{"formula": "YPO4", "sg": "P21/c", "experimental value": "YPO4 (I41/amd): thermal conductivity 12.02 W/(m K) (polycrystal, 98% dense, 293 K, from thermal diffusivity and specific heat)", "xc": "DFT-r2SCAN", "lattice thermal conductivity along a at 300 K by the Boltzmann equation in r2SCAN [W/(m K)]": 3.94, "lattice thermal conductivity along b at 300 K by the Boltzmann equation in r2SCAN [W/(m K)]": 3.81, "lattice thermal conductivity along c at 300 K by the Boltzmann equation in r2SCAN [W/(m K)]": 3.71, "free path beyond which half of the heat is carried at 300 K by the Boltzmann equation in r2SCAN [nm]": 15.5, "mean lattice thermal conductivity with one isotope of each element at 300 K by the Boltzmann equation in r2SCAN [W/(m K)]": 3.72, "share of the heat-carrying phonons' scattering that is by four-phonon collisions at 300 K by the Boltzmann equation in r2SCAN [%]": 9.6}
{"formula": "Ga₂Sr₃As₄", "sg": "C2/c, no. 15", "xc": "r2SCAN+rVV10", "lattice thermal conductivity along a at 300 K by the Boltzmann equation in r2SCAN [W/(m K)]": 1.83, "lattice thermal conductivity along b at 300 K by the Boltzmann equation in r2SCAN [W/(m K)]": 2.00, "lattice thermal conductivity along c at 300 K by the Boltzmann equation in r2SCAN [W/(m K)]": 1.57, "free path beyond which half of the heat is carried at 300 K by the Boltzmann equation in r2SCAN [nm]": 31.7, "mean lattice thermal conductivity with one isotope of each element at 300 K by the Boltzmann equation in r2SCAN [W/(m K)]": 1.80, "share of the heat-carrying phonons' scattering that is by four-phonon collisions at 300 K by the Boltzmann equation in r2SCAN [%]": 8.0}
{"formula": "wurtzite-stannite CdLi₂GeS₄", "xc": "DFT-r2SCAN", "lattice thermal conductivity along a at 300 K by the Boltzmann equation in r2SCAN [W/(m K)]": 6.31, "lattice thermal conductivity along b at 300 K by the Boltzmann equation in r2SCAN [W/(m K)]": 3.55, "lattice thermal conductivity along c at 300 K by the Boltzmann equation in r2SCAN [W/(m K)]": 5.08, "free path beyond which half of the heat is carried at 300 K by the Boltzmann equation in r2SCAN [nm]": 123.5, "mean lattice thermal conductivity with one isotope of each element at 300 K by the Boltzmann equation in r2SCAN [W/(m K)]": 5.10, "share of the heat-carrying phonons' scattering that is by four-phonon collisions at 300 K by the Boltzmann equation in r2SCAN [%]": 9.7}
{"formula": "anorpiment (As2S3)", "sg": "P-1", "experimental value": "As2S3 (amorphous): thermal conductivity 0.17 W/(m K) (300 K); As2S3 (amorphous, glass): thermal conductivity 0.1674 W/(m K) (313 K)", "xc": "r2SCAN+rVV10", "lattice thermal conductivity along a at 300 K by the Boltzmann equation in r2SCAN [W/(m K)]": 2.03, "lattice thermal conductivity along b at 300 K by the Boltzmann equation in r2SCAN [W/(m K)]": 1.65, "lattice thermal conductivity along c at 300 K by the Boltzmann equation in r2SCAN [W/(m K)]": 0.79, "free path beyond which half of the heat is carried at 300 K by the Boltzmann equation in r2SCAN [nm]": 15.5, "mean lattice thermal conductivity with one isotope of each element at 300 K by the Boltzmann equation in r2SCAN [W/(m K)]": 1.46, "share of the heat-carrying phonons' scattering that is by four-phonon collisions at 300 K by the Boltzmann equation in r2SCAN [%]": 12.0}
{"formula": "GaMg₂AgTe₄", "sg": "I4̄2m, no. 121", "xc": "r2SCAN+rVV10", "lattice thermal conductivity along a at 300 K by the Boltzmann equation in r2SCAN [W/(m K)]": 2.59, "lattice thermal conductivity along b at 300 K by the Boltzmann equation in r2SCAN [W/(m K)]": 2.59, "lattice thermal conductivity along c at 300 K by the Boltzmann equation in r2SCAN [W/(m K)]": 2.49, "free path beyond which half of the heat is carried at 300 K by the Boltzmann equation in r2SCAN [nm]": 74.9, "mean lattice thermal conductivity with one isotope of each element at 300 K by the Boltzmann equation in r2SCAN [W/(m K)]": 2.59, "share of the heat-carrying phonons' scattering that is by four-phonon collisions at 300 K by the Boltzmann equation in r2SCAN [%]": 23.6}
{"formula": "Zn₇Ba₂F₁₈", "sg": "P1̄, no. 2", "xc": "DFT-r2SCAN", "lattice thermal conductivity along a at 300 K by the Boltzmann equation in r2SCAN [W/(m K)]": 1.79, "lattice thermal conductivity along b at 300 K by the Boltzmann equation in r2SCAN [W/(m K)]": 1.89, "lattice thermal conductivity along c at 300 K by the Boltzmann equation in r2SCAN [W/(m K)]": 1.83, "free path beyond which half of the heat is carried at 300 K by the Boltzmann equation in r2SCAN [nm]": 17.5, "mean lattice thermal conductivity with one isotope of each element at 300 K by the Boltzmann equation in r2SCAN [W/(m K)]": 1.84, "share of the heat-carrying phonons' scattering that is by four-phonon collisions at 300 K by the Boltzmann equation in r2SCAN [%]": 7.0}
{"formula": "Sc2TeO6", "sg": "P321", "xc": "DFT-r2SCAN", "lattice thermal conductivity along a at 300 K by the Boltzmann equation in r2SCAN [W/(m K)]": 6.92, "lattice thermal conductivity along b at 300 K by the Boltzmann equation in r2SCAN [W/(m K)]": 6.92, "lattice thermal conductivity along c at 300 K by the Boltzmann equation in r2SCAN [W/(m K)]": 7.88, "free path beyond which half of the heat is carried at 300 K by the Boltzmann equation in r2SCAN [nm]": 63.2, "mean lattice thermal conductivity with one isotope of each element at 300 K by the Boltzmann equation in r2SCAN [W/(m K)]": 7.32, "share of the heat-carrying phonons' scattering that is by four-phonon collisions at 300 K by the Boltzmann equation in r2SCAN [%]": 2.1}
{"formula": "Ga₃AgAs₂Te₂", "sg": "P4̄m2, no. 115", "xc": "r2SCAN+rVV10", "lattice thermal conductivity along a at 300 K by the Boltzmann equation in r2SCAN [W/(m K)]": 3.17, "lattice thermal conductivity along b at 300 K by the Boltzmann equation in r2SCAN [W/(m K)]": 3.17, "lattice thermal conductivity along c at 300 K by the Boltzmann equation in r2SCAN [W/(m K)]": 0.96, "free path beyond which half of the heat is carried at 300 K by the Boltzmann equation in r2SCAN [nm]": 14.1, "mean lattice thermal conductivity with one isotope of each element at 300 K by the Boltzmann equation in r2SCAN [W/(m K)]": 2.46, "share of the heat-carrying phonons' scattering that is by four-phonon collisions at 300 K by the Boltzmann equation in r2SCAN [%]": 24.3}
{"formula": "BeCN₂", "sg": "I4̄m2, no. 119", "xc": "DFT-r2SCAN", "lattice thermal conductivity along a at 300 K by the Boltzmann equation in r2SCAN [W/(m K)]": 63.32, "lattice thermal conductivity along b at 300 K by the Boltzmann equation in r2SCAN [W/(m K)]": 63.32, "lattice thermal conductivity along c at 300 K by the Boltzmann equation in r2SCAN [W/(m K)]": 50.03, "free path beyond which half of the heat is carried at 300 K by the Boltzmann equation in r2SCAN [nm]": 38.0, "mean lattice thermal conductivity with one isotope of each element at 300 K by the Boltzmann equation in r2SCAN [W/(m K)]": 59.01, "share of the heat-carrying phonons' scattering that is by four-phonon collisions at 300 K by the Boltzmann equation in r2SCAN [%]": 15.0}
{"formula": "InCd₃CuS₅", "sg": "P1, no. 1", "xc": "DFT-r2SCAN", "lattice thermal conductivity along a at 300 K by the Boltzmann equation in r2SCAN [W/(m K)]": 6.67, "lattice thermal conductivity along b at 300 K by the Boltzmann equation in r2SCAN [W/(m K)]": 5.84, "lattice thermal conductivity along c at 300 K by the Boltzmann equation in r2SCAN [W/(m K)]": 5.84, "free path beyond which half of the heat is carried at 300 K by the Boltzmann equation in r2SCAN [nm]": 183.3, "mean lattice thermal conductivity with one isotope of each element at 300 K by the Boltzmann equation in r2SCAN [W/(m K)]": 6.22, "share of the heat-carrying phonons' scattering that is by four-phonon collisions at 300 K by the Boltzmann equation in r2SCAN [%]": 21.6}
{"formula": "Ga₂Mg₂Se₄S", "sg": "P3̄m1, no. 164", "xc": "r2SCAN+rVV10", "lattice thermal conductivity along a at 300 K by the Boltzmann equation in r2SCAN [W/(m K)]": 6.40, "lattice thermal conductivity along b at 300 K by the Boltzmann equation in r2SCAN [W/(m K)]": 6.40, "lattice thermal conductivity along c at 300 K by the Boltzmann equation in r2SCAN [W/(m K)]": 0.99, "free path beyond which half of the heat is carried at 300 K by the Boltzmann equation in r2SCAN [nm]": 31.1, "mean lattice thermal conductivity with one isotope of each element at 300 K by the Boltzmann equation in r2SCAN [W/(m K)]": 4.69, "share of the heat-carrying phonons' scattering that is by four-phonon collisions at 300 K by the Boltzmann equation in r2SCAN [%]": 8.2}
{"formula": "Be₂MgSe₃", "sg": "Cc, no. 9", "xc": "DFT-r2SCAN", "lattice thermal conductivity along a at 300 K by the Boltzmann equation in r2SCAN [W/(m K)]": 20.05, "lattice thermal conductivity along b at 300 K by the Boltzmann equation in r2SCAN [W/(m K)]": 19.01, "lattice thermal conductivity along c at 300 K by the Boltzmann equation in r2SCAN [W/(m K)]": 19.36, "free path beyond which half of the heat is carried at 300 K by the Boltzmann equation in r2SCAN [nm]": 153.5, "mean lattice thermal conductivity with one isotope of each element at 300 K by the Boltzmann equation in r2SCAN [W/(m K)]": 21.58, "share of the heat-carrying phonons' scattering that is by four-phonon collisions at 300 K by the Boltzmann equation in r2SCAN [%]": 6.2}